{"formula": "RhCo4Ni2(11-20) slab", "sg": "R3m, rhombohedral", "case": "6.4 Å thick film", "xc": "DFT (PBE)", "vacuum work function [eV]": 4.46}
{"formula": "NbMoS3Se", "case": "Cl_S (site 1 of 3) in a sheet, 8.33% Cl-doped", "xc": "DFT (PBE)", "remark": "doubtful", "vacuum work function [eV]": 5.76}
{"formula": "Nb2W3Mo2(100) slab", "sg": "C2/m, monoclinic", "case": "4.9 Å thick film", "xc": "DFT (PBE)", "vacuum work function [eV]": 3.40}
{"formula": "ordered Mg0.5Zn0.5O", "case": "(110) thin film, slab thickness ca. 8 Å, Miller indices {100} in the underlying cubic lattice, Hg substitution at the outermost Zn positions", "xc": "WC", "vacuum work function [eV]": 3.48}
{"formula": "layered LiTiO2(11-20) slab", "case": "5.8 Å thick film", "xc": "DFT (PBEsol)", "vacuum work function [eV]": 2.91}
{"formula": "WTaSi4(100) slab", "sg": "Cmmm, orthorhombic", "case": "4.6 Å thick film", "xc": "DFT (PBE)", "vacuum work function [eV]": 4.44}
{"formula": "manganese phosphorus trisulfide", "sg": "C2/m, monoclinic", "case": "freestanding sheet, 2 ML", "xc": "DFT-LDA", "remark": "not the ground state", "vacuum work function [eV]": 5.34, "observed": "MnPS3 (layered MPS3 structure, C2/m): work function 5.45 eV (few layers, 13 layers, (001) face, ARPES secondary electron cutoff)"}
{"formula": "ordered In0.5Ga0.5Bi(001) slab", "sg": "P-4m2, tetragonal", "case": "19.0 Å thick film", "xc": "DFT (PBEsol)", "remark": "doubtful: the k-mesh, or the interpolation on it, may be too coarse", "vacuum work function [eV]": 4.21}
{"formula": "C", "sg": "R-3m", "case": "sheet, 3 layers", "xc": "r2SCAN meta-GGA", "vacuum work function [eV]": 4.34, "observed": "C (graphene, P63/mmc): work function 4.6 eV (monolayer)"}
{"formula": "CeNi2Ge2(100) slab", "sg": "I4/mmm, tetragonal", "case": "4.1 Å thick film", "xc": "DFT (PBEsol)", "vacuum work function [eV]": 4.13}
{"formula": "VNbO4", "sg": "I-4m2", "case": "(100) surface, 3.9 Å film", "xc": "DFT (PBE)", "vacuum work function [eV]": 4.52}
{"formula": "titanium sesquioxide(0001) slab", "sg": "R-3c, rhombohedral", "case": "9.2 Å thick film", "xc": "PBEsol+D3(BJ)", "vacuum work function [eV]": 3.19, "observed": "Ti2O3 (R-3c): work function 3.9 eV (single crystal, (10-12) face, UHV cleaved)"}
{"formula": "TiNiGe", "sg": "Pnma", "case": "(100) surface, 9.2 Å film", "xc": "DFT-LDA", "vacuum work function [eV]": 3.22}
{"formula": "D019 Ti3Ga(0001) slab", "sg": "P6_3/mmc, hexagonal", "case": "16.1 Å thick film", "xc": "r2SCAN meta-GGA", "vacuum work function [eV]": 4.13}
{"formula": "Nb", "sg": "Im-3m", "case": "(110) surface, 9.4 Å film", "xc": "WC", "vacuum work function [eV]": 4.90, "observed": "work function 4.63 eV ((110) face)"}
{"formula": "TiS2", "sg": "P-3m1", "case": "sheet, 2 layers", "xc": "DFT-LDA", "vacuum work function [eV]": 5.94}